Calculated properties

Cd3Ag2Zn2P4 (P-3m1) by vdW-DF-cx => D(E) averaged from about 0.4 eV below to about 0.4 eV above EF 0.239 states/eV per atom
LaMnAl6 (P4/mmm), non-spin-polarized by r²SCAN+rVV10 => D(E) averaged from about 0.4 eV below to about 0.4 eV above EF 0.746 states/eV per atom
Pd2Cu5 (C2/c) by PBEsol => D(E) averaged from about 0.4 eV below to about 0.4 eV above EF 0.338 states/eV per atom
SrLaAgZn (Pm), ordered Pm structure with 75% unlike-atom pairs by r2SCAN => D(E) averaged from about 0.4 eV below to about 0.4 eV above EF 0.816 states/eV per atom, ΔE relative to the Amm2 configuration -9.419 meV/atom
Sr3Ca3Ge10 (C2) by PBEsol => D(E) averaged from about 0.4 eV below to about 0.4 eV above EF 0.356 states/eV per atom
Sr3Sc2Cr2As2O5 (I4/mmm), at the lattice parameters of Ba3Sc2Cr2As2O5 by r2SCAN => D(E) averaged from about 0.4 eV below to about 0.4 eV above EF 0.255 states/eV per atom, largest single-site spin moment (m_max) 3.360 μ_B
C12H8N2Te4 (P-1) by LDA => D(E) averaged from about 0.4 eV below to about 0.4 eV above EF 0.098 states/eV per atom
CuCr2Se4 (Fd-3m), under uniaxial strain of -2.25% in the [111] direction by LAK => D(E) averaged from about 0.4 eV below to about 0.4 eV above EF 0.301 states/eV per atom, spin polarisation of the electronic states near the Fermi level 48.79 %, largest single-site spin moment (m_max) 3.045 μ_B [measured: CuCr2Se4 (Fd-3m): ordered moment 2.64 μB (for Cr, by polarised neutron diffraction, on a single crystal)]
Zr10CrW (P-1), (001) plane strained biaxially by +0.8% by HSE06 => D(E) averaged from about 0.4 eV below to about 0.4 eV above EF 0.987 states/eV per atom
Sr3Ta2TiO9 (P-3m1), under uniaxial strain of -2.4% in the [11-20] direction by PBEsol => D(E) averaged from about 0.4 eV below to about 0.4 eV above EF 0.217 states/eV per atom, energy relative to the unstrained structure 5.356 meV/atom, uniaxial stress (+ tensile, − compressive) -5.489 GPa
TaNbW2Co8 (P3m1) by r2SCAN => D(E) averaged from about 0.4 eV below to about 0.4 eV above EF 1.394 states/eV per atom, Hill-averaged shear modulus GH 133.2 GPa, VRH-averaged elastic modulus E 346.3 GPa, elastic stiffness c11 505.1 GPa, elastic stiffness c12 192.5 GPa, elastic stiffness c13 175.2 GPa
V3Co4Ge2Si2 (Immm) by r2SCAN => D(E) averaged from about 0.4 eV below to about 0.4 eV above EF 0.845 states/eV per atom, Hill-averaged shear modulus GH 98.07 GPa, VRH-averaged elastic modulus E 254.4 GPa, Poisson's ratio νH in the Hill approximation 0.297, polycrystalline longitudinal sound velocity 6.852 km s⁻¹, polycrystalline transverse sound velocity 3.681 km s⁻¹
L12 FePd3 (Pm-3m), ↑↓↑↓ spin stacking of (001) planes by r2SCAN => D(E) averaged from about 0.4 eV below to about 0.4 eV above EF 0.869 states/eV per atom, largest single-site spin moment (m_max) 3.563 μ_B, relative energy vs. the run started from ferromagnetic order 84.32 meV per Fe atom [measured: FePd3 (Cu3Au (L1_2) type, ordered, Pm-3m): ordered moment 3 μB (for Fe, extrapolated to 0 K, neutron diffraction and magnetization)]
WMoC (Pca21), under uniaxial strain of +1.6% in the [001] direction by optB88-vdW => D(E) averaged from about 0.4 eV below to about 0.4 eV above EF 0.550 states/eV per atom, energy relative to the unstrained structure 3.655 meV/atom, uniaxial stress (+ tensile, − compressive) 5.781 GPa
Mn2CoNi9 (P4/mmm) by TM => D(E) averaged from about 0.4 eV below to about 0.4 eV above EF 0.887 states/eV per atom, spin polarisation of the electronic states near the Fermi level -38.15 %, largest single-site spin moment (m_max) 3.399 μ_B
Ta2Mo2S7Te (P3m1), under uniaxial strain of +1% in the [1-100] direction by rev-vdW-DF2 => D(E) averaged from about 0.4 eV below to about 0.4 eV above EF 0.370 states/eV per atom, energy relative to the unstrained structure 1.022 meV/atom, uniaxial stress (+ tensile, − compressive) 1.728 GPa
Sn2WMoSe8 (P3m1), [0001], [1-100] shear strain component = +4.5% by HSE06 => D(E) averaged from about 0.4 eV below to about 0.4 eV above EF 0.151 states/eV per atom
HfZrN2 (C2/m), (001) plane strained biaxially by +1% by PBEsol => D(E) averaged from about 0.4 eV below to about 0.4 eV above EF 0.311 states/eV per atom, energy relative to the unstrained structure 3.413 meV/atom, mean in-plane stress (negative in compression) 4.911 GPa
Ir2Rh4Al3Cd3 (Pmmm) by PBEsol => D(E) averaged from about 0.4 eV below to about 0.4 eV above EF 0.410 states/eV per atom, Hill-averaged shear modulus GH 88.08 GPa, VRH-averaged elastic modulus E 229.1 GPa, Poisson's ratio νH in the Hill approximation 0.301, polycrystalline longitudinal sound velocity 5.182 km s⁻¹, polycrystalline transverse sound velocity 2.767 km s⁻¹
4Hc-TaSe2 by LDA => D(E) averaged from about 0.4 eV below to about 0.4 eV above EF 0.683 states/eV per atom
Ge3Bi2S6 (R3m), at 0.5 GPa by rev-vdW-DF2 => D(E) averaged from about 0.4 eV below to about 0.4 eV above EF 0.226 states/eV per atom
SrCa3MgIn3 (R3m), ordered R3m structure with 50% unlike-atom pairs by HSE06 => D(E) averaged from about 0.4 eV below to about 0.4 eV above EF 0.420 states/eV per atom
Co6NiGe2Si2 (P3m1) by HSE06 => D(E) averaged from about 0.4 eV below to about 0.4 eV above EF 0.264 states/eV per atom, spin polarisation of the electronic states near the Fermi level -22.00 %, largest single-site spin moment (m_max) 2.158 μ_B
Fe5Co2Ni5 (C2/m), +1.12% shear strain between [010] and [001] by HSE06 => D(E) averaged from about 0.4 eV below to about 0.4 eV above EF 0.301 states/eV per atom, spin polarisation of the electronic states near the Fermi level -32.45 %, largest single-site spin moment (m_max) 3.322 μ_B